Computed values

| crystal | space group | case | theory | result | lab value |
|---|---|---|---|---|---|
| TiPTe3 | - | sheet | DFT (PBEsol) | average nearest-neighbor distance ⟨d_NN⟩ 2.509 angstrom; separation of the outermost nuclei along the surface normal 3.521 angstrom; cell parameter a 6.740 angstrom; average first-shell bond length around the Te site 2.513 angstrom | - |
| aluminum gallium phosphide Al5GaP6 | P31m, trigonal | - | DFT (PBE) | volume 20.9 Å³ per atom | - |
| 4H-SiC | - | under biaxial strain of -1% in the (11-20) plane | EDIP (force field) | volume 10.2 Å³ per atom | unstrained SiC (51-layer polytype, R3m): volume = 10.34 Å³/atom (diffraction) |
| intermetallic Fe3Co5 | Pmm2, orthorhombic | +0.75% axial strain in the [001] direction | DFT (PBE) | calculated energy band gap 0.00 eV | - |
| ordered YTa0.5Nb0.5O4 | P2, monoclinic | - | DFT-LDA | calculated minimum direct band gap 3.739 eV | - |
| Al3B5N4P4 | Cm | -4.5% uniaxial strain along [100] | LAK | calculated energy band gap 0.00 eV | - |
| intermetallic TiCoAgAl | P4mm, tetragonal | under biaxial strain of -2.4% in the (001) plane | DFT (PBEsol) | cell parameter a 2.772 angstrom; c 7.206 angstrom; ρ 7.248 g cm⁻³; average nearest-neighbor distance ⟨d_NN⟩ 2.542 angstrom; smallest first-neighbour distance of aluminum 2.443 angstrom; longest Al bond length in the first coordination shell 3.026 angstrom | - |
| intermetallic Ag5In4Sn | Cm, monoclinic | under biaxial strain of +1% in the (010) plane | PET-MAD-S 1.6 (machine-learned potential) | E_strain 0.822 meV per atom; average in-plane stress (tensile positive) 0.597 GPa | - |